We ran HSE on Sc3Se2S2 (C2/m) (+2% biaxial strain in the (001) plane) (remark: without LO-TO splitting) and found that its top zone-centre optical mode is 306 cm⁻¹. We ran HSE on Ti$_{3}$CN$_{2}$ (No. 164) and found that its DOS within ~0.2 eV of E$_{F}$ is 0.314 states/eV per atom. We ran TASK on In3P2As (C222) and found that its effective mass of electrons is 0.08 m_0. We ran r²SCAN on L12 AlCu$_{3}$ and found that its cell volume per atom is 12 Å³ per atom. When ZnCdMgO$_{3}$ (No. 156) (-0.75% uniaxial strain along [1-100]) is calculated with r²SCAN, the lattice constant a is 3.302 angstrom, the lattice constant c is 8.359 angstrom, the volumetric mass density is 5.231 g cm⁻³, the ⟨d$_{NN}$⟩ is 1.996 angstrom, the minimum first-shell distance around O is 1.940 angstrom and the first-shell O bond distance (max.) is 2.202 angstrom. We ran MS2 on AgRbS (No. 187) and found that its effective mass of electrons is 0.12 m_0. When Rb$_{2}$TeO$_{2}$F$_{4}$ (No. 87) is calculated with r²SCAN, the ε$_{s}$ is 5. When Pb4SnSTe4 (R-3m) (+2% biaxial strain in the (10-10) plane, other dimensions held) is calculated with HSE, the calculated band gap is 0.7 eV. We ran GGA-PBEsol on In$_{3}$CuNi$_{2}$ (No. 164) and found that its enthalpy of formation is -0.1 eV per atom. We ran r2SCAN+D3(BJ) on Te$_{2}$O$_{3}$F$_{2}$ (No. 2) (+1% biaxial strain in the (001) plane) and found that its calculated band gap is 3.9 eV. When ZnSn3O4 (Pmm2) is calculated with DFT-LDA (remark: doubtful: it includes the strain energy of another functional's geometry), the enthalpy of formation is -1.5 eV per atom. When Cu2CdSiSe4 (Pmn21) (+2% uniaxial strain along [100], other dimensions held) is calculated with r²SCAN (remark: without LO-TO splitting), the top zone-centre optical mode is 402 cm⁻¹. We ran HSE on Ga$_{3}$NiLa$_{4}$ (No. 25) and found that its enthalpy of formation is -0.6 eV per atom. We ran MS-B86bl on Zr2TaVN4 (P3m1) and found that its enthalpy of formation is -1.2 eV per atom. We ran GGA-PBEsol on ScSbO$_{4}$ (No. 65) and found that its effective mass of electrons is 0.33 m_0. We ran r²SCAN on ZnSn$_{2}$CdO$_{4}$ (No. 6) and found that its enthalpy of formation is -1.3 eV per atom. When Cd3HgZn2Te6 (P3m1) is calculated with Stillinger-Weber (force field) (remark: without LO-TO splitting), the top zone-centre optical mode is 263 cm⁻¹. We ran GGA-PBEsol on AlIn$_{3}$Se$_{6}$ (No. 146) (+1.5% biaxial strain in the (0001) plane) (remark: without LO-TO splitting) and found that its top zone-centre optical mode is 252 cm⁻¹. We ran r2SCAN+rVV10 on Ni$_{2}$Ta (No. 227) and found that its cell volume per atom is 12 Å³ per atom. Experiment gives Ni2Ta (I4/mmm) a volume of 13.11 Å³/atom (diffraction). We ran r²SCAN on GaZn$_{2}$Sc$_{3}$ (No. 164) (+0.8% biaxial strain in the (0001) plane) and found that its cell volume per atom is 19 Å³ per atom. We ran GGA-PBEsol on InGeTe$_{2}$ (No. 166) (-1.5% biaxial strain in the (0001) plane) and found that its cell volume per atom is 27 Å³ per atom. When Zr2RuIn (P4/mmm) (at 8 GPa) is calculated with GGA-PBEsol (remark: without LO-TO splitting), the top zone-centre optical mode is 223 cm⁻¹. When V4GaGe (P4/mmm) is calculated with mBEEF, the cell volume per atom is 13 Å³ per atom. When AuSr$_{2}$As (No. 166) is calculated with sX-LDA, the calculated band gap is 0.5 eV. We ran PET-OMat-S (machine-learned potential) on Zn$_{2}$Mg$_{3}$Te$_{5}$ (No. 119) and found that its enthalpy of formation is -0.7 eV per atom. We ran rVV10 on fluorine (F) (No. 166) (at 4.5 GPa) and found that its cell volume per atom is 11 Å³ per atom. When K2SeS (P63mc) is calculated with r²SCAN, the ε$_{s}$ is 6. We ran PBEsol+SOC on stannite SnCoAg$_{2}$S$_{4}$ (-1.6% biaxial strain in the (100) plane) and found that its largest on-site spin moment is 2.173 μB and its maximum on-site orbital magnetic moment (absolute value) is 0.209 μB. We ran GFN1-xTB (tight binding) on Ga$_{4}$BP$_{5}$ (No. 119) and found that its lowest ω$_{opt}$(Γ) (< 0 if imaginary) is 66.86 cm⁻¹. When Pt$_{3}$TaMg$_{2}$ (No. 123) is calculated with r²SCAN, the ρ(300 K) is 10 uOhm cm. When GeS2 (P42/nmc) (+1.2% shear strain between [100] and [001]) is calculated with r2SCAN+D3(BJ), the ⟨d$_{NN}$⟩ is 2.233 angstrom, the minimum first-shell distance around S is 2.233 angstrom and the first-shell S bond distance (max.) is 2.234 angstrom. We ran r²SCAN on Mo2CSi (Pmm2) and found that its volumetric mass density is 7.497 g cm⁻³, its ⟨d$_{NN}$⟩ is 2.280 angstrom, its lattice constant a is 2.934 angstrom, its length of lattice vector b is 3.042 angstrom, its lattice constant c is 5.759 angstrom and its Mo-site bond distance averaged over the first neighbor shell is 2.222 angstrom.